* HfOTe in P3m1: PBEsol lattice parameter along the a axis 3.538 Å, c-axis length 5.369 Å, crystal density 9.187 g/cc, average nearest-neighbor distance 2.368 Å, separation of the closest pair of atoms 2.116 Å
* 3R-MoSe2 in R3m: PBE+D3(BJ) bulk modulus B 56 GPa [experiment: MoSe2 (2H, P63/mmc): bulk modulus = 45.7 GPa (high-pressure X-ray diffraction)]
* cubic STO in Pm-3m: r²SCAN calculated largest energy gap near the Fermi level 2.263 eV, calculated HOMO-LUMO gap 2.263 eV [experiment: band gap = 3.2 eV (cubic perovskite)]
* V3CrO4Br4, ultrathin sheet: PBE+rVV10L+U (remark: doubtful: it includes the strain energy of another functional's geometry) mixing energy relative to isostructural VOBr and CrOBr sheets -16.67 meV atom⁻¹
* Ta in Im-3m, (110) surface, 14.1 Å film: PBE E_surf 2.37 J/m² [experiment: Ta (bcc, Im-3m): mean surface energy = 2.8 J/m²]
* Al4PAs3 in Pmm2, neutral P-on-As antisite (site 1 of 2), 32-atom cell, from the pure elements: LDA (remark: doubtful: it includes the strain energy of another functional's geometry) energy of formation -0.22 eV
* GaAl4As2P3 in P1: PBE (remark: doubtful: it includes the strain energy of another functional's geometry) formation energy per atom -0.53 eV per atom
* (1 0 0) D023 zirconium trialuminide surface in I4/mmm, slab thickness = 6.0 Å: PBE E_surf 1.71 J/m²